ordered Rb₀.₅Li₀.₅Cl (space group P4/nmm, tetragonal) (+2.4% strain along [001], no Poisson relaxation) was studied in PET-OMat-S (machine-learned potential), where its energy relative to the unstrained cell equals 1.554 meV/atom and its uniaxial stress, positive in tension equals 0.722 GPa.
SrZrCu2Zn2 (space group P-3m1) was studied in GGA-PBEsol, where its bulk modulus equals 67 GPa.
RbKAuAs (space group Ama2, orthorhombic) was studied in r²SCAN, where its electron effective mass equals 0.37 m_e.
Within GGA-PBEsol, CaGeTe₂ (space group R-3m, rhombohedral) is found to have an electron effective mass of 0.19 m_e.
Within r²SCAN, ordered Ge₀.₅Si₀.₅ (space group Iba2, orthorhombic) is found to have a density of states within about 0.2 eV of the Fermi level of 0.070 states/eV per atom.
Within GGA-PBEsol, LiK₂BiI₆ (space group R3, rhombohedral) is found to have a static dielectric constant of 15.9.
AuS₂Br (space group C222₁, orthorhombic) was studied in rev-vdW-DF2, where its formation energy equals -0.21 eV/atom.
ordered K₀.₅Rb₁.₅PdO₂ (space group Cm, monoclinic) was studied in SevenNet-l3i5+D3(BJ) (machine-learned potential), where its transverse speed of sound in a polycrystal equals 2.014 km/s and its elastic Debye temperature equals 257.3 K.
Ge₂SnTe₂S₂ (space group Cm, monoclinic) was studied in PET-OMAD-S (machine-learned potential), where its formation energy equals -0.18 eV/atom.
PtPdPb (space group C2/m, monoclinic) was studied in GGA-PBEsol, where its elastic Debye temperature equals 183.4 K.
Within r²SCAN, ordered Mg₀.₅Hg₀.₅GeAs₂ (space group I-4, tetragonal) (-1.2% uniaxial deformation along [001]) is found to have an energy relative to the unstrained cell of 0.517 meV/atom and a uniaxial stress, positive in tension of -0.543 GPa.
SrLaLiSSe₂ (space group Cmcm, orthorhombic) was studied in HSE (remark: without LO-TO splitting), where its highest zone-center phonon equals 423 cm-1.
Si5C4Ge (space group I-4m2) was studied in HSE, where its volume equals 11.9 Å³/atom.
Within PBEsol+U, calcium metavanadate (space group C2/m, monoclinic) is found to have a calculated band gap of 3.10 eV.
Within r²SCAN, TiNbGaC (space group P-6m2, hexagonal) is found to have a volume of 13.9 Å³/atom.
InGa₄AlSb₆ (space group P3m1, trigonal) was studied in r²SCAN (remark: doubtful), where its lattice thermal conductivity along the c axis at 300 K equals 9.951 W/(m K).
Within PET-MAD-S 1.6 (machine-learned potential), ordered AlP₀.₆As₀.₄ (space group R3m, rhombohedral) is found to have a bulk modulus of 74 GPa.
Within GGA-PBEsol, TiTaMg2 (space group P4/mmm) (on the lattice of TiTaIn2) is found to have a density of states within about 0.2 eV of the Fermi level of 0.892 states/eV per atom, a mean Fermi velocity of 3.145 10⁵ m/s, a spin polarisation near the Fermi level of -1.47 % and a largest spin moment on one atom of 0.729 μB.
Zn₂InHgAl₂ (space group P4mm, tetragonal) was studied in rev-vdW-DF2 (remark: doubtful), where its density of states within about 0.4 eV of the Fermi level equals 0.325 states/eV per atom.
BAlAs2 (space group Pmm2) (-3% biaxial strain in the (001) plane) was studied in GGA-PBEsol, where its volume equals 17.1 Å³/atom.
Within GGA-PBEsol, Fr₂Ag₅AuS₄ (space group C2/m, monoclinic) is found to have a volume of 30.8 Å³/atom.
Within GGA-PBEsol, PdV₂O₆ (space group C2/m, monoclinic) is found to have a bulk modulus of 53 GPa.
Within CAM-B3LYP, ordered MgSn₀.₅Si₀.₅As₂ (space group I-4, tetragonal) is found to have a lowest optical phonon at the zone centre (negative if imaginary) of 89.49 cm⁻¹.
Within HSE, ordered Mg₀.₂₅Cd₀.₅Zn₀.₂₅Te (space group R3m, rhombohedral) is found to have a calculated band gap of 1.74 eV.
Within r²SCAN, CaCdO2 (space group P3121) (on the lattice of SrCdO2) is found to have a static dielectric constant of 12.3.
Within HSE, CrB-type ScSi (space group Cmcm) (-3% uniaxial strain along [010], other dimensions held) is found to have a lowest optical phonon at the zone centre (negative if imaginary) of 203.9 cm⁻¹.
Within GGA-PBEsol, In3Ga3Sb2As4 (space group Cm) is found to have a shear modulus (Hill average) of 28.81 GPa, a Young's modulus (Hill average) of 73.55 GPa, a highest zone-centre vibration of the computed cell of 242.8 cm⁻¹, a Poisson's ratio (Hill average) of 0.276, a Vickers hardness (empirical estimate) of 4.350 GPa and a longitudinal speed of sound in a polycrystal of 4.088 km/s.
Within SOGGA, Nb₄CN₂ (space group I-4m2, tetragonal) is found to have a formation energy of -1.01 eV/atom.
VCrPt₄ (space group Pmmm, orthorhombic) (+3% strain along [010], no Poisson relaxation) was studied in AM05, where its magnetic moment equals 0.26 μB/atom.
In the lab, Al (Fm-3m) shows a volume of 16.41 Å³/atom (diffraction). Within GGA-PBEsol, aluminium (space group Pm-3n, cubic) is found to have a volume of 16.6 Å³/atom.
lithium borofluoride (space group Cmcm, orthorhombic) was studied in DFT-LDA (remark: doubtful: it relaxed to a cell whose proportions differ from the given one's by over 8%), where its calculated band gap equals 9.13 eV.
Within PET-OMat-S (machine-learned potential), ordered Mg₀.₅Zn₀.₅S₀.₇₅Te₀.₂₅ (space group Amm2, orthorhombic) (at p = 4 GPa) (remark: without LO-TO splitting) is found to have a highest zone-center phonon of 408 cm-1.